Simulation summary

CHGNet 0.3.0 (machine-learned potential) predicts that NiSi2 (Fm-3m) (+1.5% biaxial strain in the (111) plane) has a volume of 13 Å³/atom. Experimentally, unstrained NiSi2 (Fm-3m) has a volume of 13.17 Å³/atom (diffraction). r2SCAN+rVV10 predicts that W (Im$\bar{3}$m) has a volume of 16 Å³/atom. Experiment gives it a volume of 15.85 Å³/atom (diffraction). EAM (force field) gives MoFe2Al (I4/mmm) (remark: doubtful) a volume of 14 Å³/atom. PET-MAD-S 1.6+D3(BJ) (machine-learned potential) predicts that ordered Sb$_{2}$Se$_{1.5}$Te$_{1.5}$ (Pmn2$_{1}$) ((010) biaxial strain, ε = +1%) has a volume of 31 Å³/atom. PET-MAD-S 1.6 (machine-learned potential) predicts that In$_{4}$PAsSb$_{2}$ (P3m1) has a volume of 31 Å³/atom. DFT (PBE) predicts that In$_{3}$PAsSb (Imm2) ((100) biaxial strain, ε = -0.75%) has a volume of 30 Å³/atom. PET-OMAD-S (machine-learned potential) gives Bi (Fm$\bar{3}$m) a volume of 30 Å³/atom. Experiment gives Bi (R-3m) a volume of 35.39 Å³/atom (diffraction). PET-OMat-S (machine-learned potential) predicts that delafossite CuScO$_{2}$ (R$\bar{3}$m) (at 6 GPa) has a volume of 13 Å³/atom. Experiment gives CuScO2 (R-3m) at ambient pressure a volume of 12.75 Å³/atom (diffraction).